Sc2GeSe [R-3m]; r²SCAN; atomic volume 20.9 Å3/atom
La3CuSnS7 [P63]; r²SCAN; atomic volume 23.6 Å3/atom
CaZrF6 [Cmme]; r²SCAN; atomic volume 12.8 Å3/atom
Ba4InTaO8 [Cmmm]; r²SCAN; atomic volume 16.6 Å3/atom
BaGa2Sb2O7 [R32]; r²SCAN; atomic volume 18.1 Å3/atom
RbVBr3 [P63/mmc]; r²SCAN+U+rVV10; atomic volume 29.6 Å3/atom; vs experiment: volume 29.85 Å³/atom (diffraction)
Zn3Ga2Te6 [C2]; r²SCAN+rVV10; atomic volume 29.3 Å3/atom
YAg2ScO4 [P-3m1]; r²SCAN; atomic volume 15.2 Å3/atom
BaY2Si3O10 [P21/m]; r²SCAN; atomic volume 13.6 Å3/atom; vs experiment: volume 13.51 Å³/atom (293 K, diffraction)
ordered SrSe0.25S0.75 [C2/m]; r²SCAN+rVV10; atomic volume 28.0 Å3/atom
Cs2Li2GeO4 [P-1]; r²SCAN; atomic volume 16.7 Å3/atom; vs experiment: volume 16.72 Å³/atom (diffraction)
Ce2SeF4 [R-3m]; r²SCAN+U; atomic volume 16.4 Å3/atom
Cu3AsS4 [P-43m]; r²SCAN; atomic volume 18.2 Å3/atom; vs experiment: Cu3AsS4 (Pmn21): volume 18.46 Å³/atom (diffraction)
MnPtTeO6 [P-31c]; r²SCAN+U; atomic volume 11.8 Å3/atom
Li2CoCl4 [P2/m]; r²SCAN+U; atomic volume 19.1 Å3/atom
K2NaGaAs2 [Ibam]; r²SCAN+rVV10; atomic volume 26.8 Å3/atom; vs experiment: volume 27.31 Å³/atom (diffraction)
InW3O9 [P6mm]; r²SCAN; atomic volume 13.9 Å3/atom
BaCuO2 [Cmcm]; r²SCAN; atomic volume 16.5 Å3/atom
Ba2CaPd3O6 [Fmmm]; r²SCAN; atomic volume 15.7 Å3/atom; vs experiment: volume 15.55 Å³/atom (diffraction)
Mg5Te4S [I-4m2]; r²SCAN+rVV10; atomic volume 30.9 Å3/atom
ZnMoO2 [R-3m]; r²SCAN+U; atomic volume 13.4 Å3/atom
Ba2GaTaO6 [Fm-3m]; r²SCAN; atomic volume 13.1 Å3/atom
Pb3Ga3SbSi2O14 [P321]; r²SCAN; atomic volume 13.4 Å3/atom
ZnTe [P6422]; r²SCAN+rVV10; atomic volume 25.5 Å3/atom; vs experiment: ZnTe (F-43m): volume 28.22 Å³/atom (diffraction)